Computed values

GeSi2C3 (space group #186) | HSEsol | theoretical E_gap 2.76 eV
SbBPAs (space group R3m) | PET-MAD-S 1.6 (machine-learned potential) | lowest zone-center optical phonon frequency (negative if imaginary) 62.70 cm⁻¹
CuAu-type NbIr | optB88-vdW | average volume per atom 16.2 A^3/atom [experimental value: volume 15.68 Å³/atom (diffraction)]
W2S3Se (space group P-3m1), +2.4% biaxial strain in the (0001) plane, other dimensions held | PBE+D3(BJ) (remark: without LO-TO splitting) | ω_max(Γ) 419 cm⁻¹
GaS, ultrathin sheet, using the GaSe cell parameters | GGA-PBEsol (remark: doubtful) | harmonic average of the effective mass of holes over crystal directions 2.022 m₀
BaPSe3 (space group P21/c), +1.6% uniaxial strain along [001] | GLLB-SC (remark: doubtful) | harmonic average of the effective mass of holes over crystal directions 1.286 m₀
PdPt5Ge3 (space group #38), under an applied pressure of 8 GPa | GGA-PBEsol | average volume per atom 14.6 A^3/atom
ZnCoNiO4 (space group #74) | HSE | magnetic moment 0.14 μ_B/atom
FeCo3 (space group P-6m2) | WC (remark: doubtful: it includes the strain energy of another functional's geometry) | formation energy from the elements 0.05 eV atom⁻¹
2H-SiC (space group #186) | GGA-PBEsol | lowest zone-center optical phonon frequency (negative if imaginary) 253.3 cm⁻¹ | mean clamped-ion dielectric constant 7.156 | n_avg (long-wavelength limit, mean over directions) 2.675 | ne − no 0.070 [experimental value: electronic permittivity 6.84 (2H, along c), refractive index 2.6686 (2H, at 500 nm); SiC (6-layer polytype, P63mc): size of the birefringence 0.043 (at 589 nm, Thibault's sodium-light value)]
ordered Sn0.75Si0.25O2 (space group #5) | GGA-PBEsol | electron effective mass m* 0.28 m₀
alpha-BeI2 | HSE06@PBE | theoretical smallest valence-to-conduction band gap at the same k-point 4.838 eV
ZrSiC2 (space group #156), ε_biax = -0.8% in the (0001) plane | r²SCAN | strain along the (0001) plane normal 0.392 %
WC-type NbN (space group #187) | GGA-PBEsol | unit-cell edge length a 2.934 Å | length of lattice vector c 2.856 Å | mass density 8.340 g/cm³ | ⟨dNN⟩ 2.215 Å [experimental value: a = 2.94, c = 2.79 Å (diffraction); NbN (phase not stated): density 8.4 g/cm³ (298 K)]
orthorhombic Sb2Se3 (space group #62), under biaxial strain of -2.25% in the (100) plane, other dimensions fixed | HSE06@PBE (remark: doubtful: the k-points may have missed a band edge, or a crossing of bands) | theoretical E_gap 1.29 eV [experimental value: unstrained Sb2Se3 (Pnma): band gap 1.2 eV (300 K)]
SbVSe4, sheet, -1.6% uniaxial strain in its plane, at right angles to a shortest lattice vector | GGA-PBEsol (remark: doubtful) | spin polarization near the Fermi level 22.86 %